First-principles data

Calculations on CoC6O2N6H8 [C2/m] with r²SCAN+rVV10 yield a mean atomic volume of 10.4 A^3/atom. As measured, CoC6O2N6H8 (C2/m) has a volume of 10.98 Å³/atom (293 K, diffraction).
Calculations on TbTi4N6 [Cmcm] with r²SCAN yield a mean atomic volume of 10.5 A^3/atom.
With r²SCAN, we obtain for AgTiF6 [P-1] a mean atomic volume of 13.8 A^3/atom. In experiments on AgTiF6 (P-1), the volume is 14.10 Å³/atom (diffraction).
Calculations on BiInTe2 [R-3m] with r²SCAN+rVV10 yield a mean atomic volume of 32.8 A^3/atom.
Calculations on YMoFe11 [Imm2] with r²SCAN yield a mean atomic volume of 13.4 A^3/atom.
With r²SCAN, we obtain for Zr2VN3 [Immm] a mean atomic volume of 11.3 A^3/atom.
With r²SCAN+rVV10, we obtain for PtAgBi2 [P-3m1] a mean atomic volume of 24.1 A^3/atom.
With r²SCAN+rVV10, we obtain for KAg4F5 [I4/m] a mean atomic volume of 15.0 A^3/atom.
Calculations on V3MoO6 [R3] with r²SCAN+U+rVV10 yield a mean atomic volume of 10.5 A^3/atom.
Calculations on Ag2TiO3 [C2/c] with r²SCAN+rVV10 yield a mean atomic volume of 12.9 A^3/atom. In the lab, it shows a volume of 13.18 Å³/atom (diffraction).
With r²SCAN, we obtain for Li2RuO3 [P2_1/m] a mean atomic volume of 8.7 A^3/atom.
Calculations on CaFe4Al8 [I4/mmm] with r²SCAN yield a mean atomic volume of 14.8 A^3/atom.
With r²SCAN, we obtain for V2IrB2 [Pnnm] a mean atomic volume of 10.1 A^3/atom.
Calculations on Li2BeSiS4 [I-4] with r²SCAN yield a mean atomic volume of 17.8 A^3/atom.
Calculations on Li2B2Se5 [C2/c] with r²SCAN+rVV10 yield a mean atomic volume of 18.3 A^3/atom. When it is measured, the volume is 18.25 Å³/atom (diffraction).
With r²SCAN, we obtain for MgPd2Sn2 [P-3m1] a mean atomic volume of 19.7 A^3/atom.
Calculations on Mn2CoGe [I-4m2] with r²SCAN yield a mean atomic volume of 12.4 A^3/atom.
Calculations on half-Heusler ScPdSb [F-43m] with r²SCAN+rVV10 yield a mean atomic volume of 21.0 A^3/atom.
With r²SCAN+U, we obtain for orthorhombic Cr2Mo3O12 [Pbcn] a mean atomic volume of 16.1 A^3/atom.
With r²SCAN, we obtain for Fe5Si [P-3m1] a mean atomic volume of 11.5 A^3/atom.
Calculations on BaTi2O5 [Pnma] with r²SCAN+U yield a mean atomic volume of 13.8 A^3/atom. In the lab, BaTi2O5 (C2) shows a volume of 12.70 Å³/atom (293 K, diffraction).
With r²SCAN, we obtain for BaCa2MgSi2O8 [P-3] a mean atomic volume of 12.4 A^3/atom. Experimentally, it has a volume of 12.38 Å³/atom (diffraction).
With r²SCAN, we obtain for Ti3V2Mn3 [R3m] a mean atomic volume of 14.1 A^3/atom.
Calculations on Y2O3 [R-3c] with r²SCAN yield a mean atomic volume of 14.6 A^3/atom. As measured, Y2O3 (Ia-3) has a volume of 14.91 Å³/atom (diffraction).